Computed values

| compound | space group | system | method | remark | result | lab value |
|---|---|---|---|---|---|---|
| TiWN₂ | Pmmn | - | r2SCAN | doubtful | ρ(300 K) 28 μΩ cm | - |
| ScWF₆ | Fm3̄m | - | LDA | - | density of electronic states g(E) within roughly 0.2 eV on either side of the Fermi level 1.286 states/eV per atom | - |
| AgRu2 | I4/mcm | - | r2SCAN+SOC | - | formation energy 1.0 eV per atom | - |
| Sc₂TiGaO | P4/mmm | - | LDA | - | theoretical electronic band gap 0.0 eV | - |
| YZrB₄ | Immm | - | MS2 | - | density of electronic states g(E) within roughly 0.2 eV on either side of the Fermi level 0.208 states/eV per atom | - |
| La2AgSn3 | Cm | - | PBEsol | - | bulk elastic modulus 67 GPa | - |
| GeO2 | Pna21 | - | r2SCAN | - | average volume per atom 15 Å^3/atom | GeO2 (P42/mnm): volume = 9.23 Å³/atom (diffraction) |
| Zr₄GaO₂S | P6̄m2 | - | PBEsol | - | bulk elastic modulus 167 GPa | - |
| double perovskite Sr₂ZnMoO₆ | I4/m | - | HSE12 | - | theoretical minimum direct energy gap 4.332 eV | - |
| ordered Ba₀.₅Sr₀.₅O₂ | Cmmm | - | AFQMC | - | cohesive energy Ec 4.511 eV per atom | - |
| Zr₂B | R3̄m | - | PBEsol | - | average volume per atom 16 Å^3/atom | - |
| Ca₂IrCuN₂ | Pmmm | - | HSE06 | doubtful: it includes the strain energy of another functional's geometry | formation energy -0.6 eV per atom | - |
| Y₂ScGaN₄ | Pmmm | - | HSE06 | - | density 5.697 g/cm3; mean NN distance 2.322 angstrom; lattice parameter a 3.314 angstrom; lattice parameter b 4.659 angstrom; lattice constant c 6.581 angstrom; average of the 6 shortest interatomic distances from the Ga site 2.327 angstrom | - |
| orthorhombic KCN | Pmmn | [001]–[100] shear strain: +2.25% | PBEsol | - | strain energy Es 0.226 meV atom⁻¹; τ 0.152 GPa | - |
| Ca4SOF4 | C2/m | - | PBEsol | - | theoretical minimum direct energy gap 4.196 eV | - |
| BaPdH6 | R-3m | - | PET-MAD-S 1.6 (machine-learned potential) | - | average volume per atom 12 Å^3/atom | - |